Computed values

formula & symmetry & case & functional & remark & result & experimental value \\
\hline
Ga2AlN3 & P3m1 & (11-20) surface, 9.5 Å film & GGA-PBEsol & - & IP 5.76 eV & - \\
YInSc2AlGaN6 & C2 & - & GGA-PBE & - & hole effective mass (harmonic mean over directions) 0.424 m₀; formation energy referenced to the C2 phases of YInSc2Al2N6 and YInSc2Ga2N6 -2.591 meV atom⁻¹ & - \\
In2AlPAs2 (11-20) surface & No. 156 & 4.2 Å slab & MACE-MPA-0 (machine-learned potential) & - & surface energy σ 0.47 J/m2 & - \\
MoGe (10-10) surface & No. 191 & 15.6 Å slab & revPBE & - & vacuum work function 4.00 eV & - \\
NaCdSb & No. 62 & neutral Na vacancy (VNa), 24-atom host supercell, chemical potentials taken from the elemental phases & r²SCAN & - & E_form 1.57 eV & - \\
HgMg3S2Se2 & No. 156 & - & r²SCAN & - & cell volume per atom 25.2 Å³ per atom & - \\
2H-GaSb & - & - & AM05 & doubtful: the gap is so narrow that the bands may be crossed or inverted & computed minimum direct band gap 0.051 eV & GaSb (P63mc): band gap 0.84 eV (nanostructure, monochromated valence EELS onset) \\
HfPtS2Se2 & No. 6 & - & LDA & doubtful & hole effective mass (harmonic mean over directions) 0.664 m₀ & - \\
MoIr (10-10) surface & No. 166 & 5.5 Å slab & GGA-PBEsol & - & average distance from each atom to its closest neighbor 2.642 Å; film thickness (nucleus to nucleus) 4.510 Å; minimum interatomic distance 2.614 Å & - \\
Zn5Se4Te & I-4m2 & - & Stillinger-Weber (force field) & - & cell volume per atom 24.0 Å³ per atom & - \\
MoTe4Br & No. 2 & atomically thin sheet, 1 ML & PBE+D3(BJ) & - & IP 5.12 eV & - \\
Sc2AlN3 & C2/m & - & LAK & - & hole effective mass (harmonic mean over directions) 0.428 m₀ & - \\
TiP-type ZrAs & - & Si at the As position (SiAs) (site 2 of 2), 1 of 16 replaced & GGA-PBE & - & lattice parameter a 3.830 Å; c-axis lattice parameter 12.97 Å; avg. dopant–NN distance (6 neighbors) 2.779 Å; relative change in mean atomic volume -0.059 % & - \\
RbO3I & No. 160 & - & WC & - & cell volume per atom 17.3 Å³ per atom & RbO3I (Pm-3m): volume 18.47 Å³/atom (diffraction) \\
K3TaO8 & No. 121 & Sr at the K position (SrK) (4-fold site), 1 of 6 replaced & r²SCAN & - & lattice parameter a 6.700 Å; c-axis lattice parameter 7.954 Å; avg. dopant–NN distance (4 neighbors) 2.524 Å; relative change in mean atomic volume -0.941 % & - \\
Sb4Se3Te3 & Cm & sheet, 2 layers & PBE+D3(BJ) & doubtful & IP 5.16 eV & - \\
YScInN3 (11-20) surface & No. 156 & 8.4 Å slab & GGA-PBE & - & average distance from each atom to its closest neighbor 2.195 Å; film thickness (nucleus to nucleus) 6.870 Å; minimum interatomic distance 2.049 Å & - \\
PtNiSi2 (010) surface & No. 31 & 5.4 Å slab & PET-OMat-S (machine-learned potential) & - & surface energy σ 1.59 J/m2 & - \\
Cs2SnGeBr4Cl2 & No. 47 & - & PET-OMat-S (machine-learned potential) & - & incompressibility 21 GPa & - \\
WGeSi & No. 129 & Ni at the Si position (NiSi), 1 of 8 replaced & AM05 & - & N(E) within ~0.4 eV of EF 0.353 states/eV per atom & - \\
Na2ReI3Br3 & - & atomically thin sheet & GGA-PBE & - & largest on-site spin moment 2.321 μB & - \\
SiSSe & - & Bi at the Se position (BiSe) in a sheet, 1 of 12 replaced & GGA-PBE & doubtful & substitution energy E_sub 2.27 eV & - \\
alpha-ThSi2-type LaSi2 & I41/amd & (100) surface, 8.5 Å film & GGA-PBEsol & doubtful & N(E) within ~0.2 eV of EF 0.660 states/eV per atom & - \\
LuReNiAl & F-43m & (110) surface, 4.4 Å film & GGA-PBEsol & - & surface energy σ 1.28 J/m2 & - \\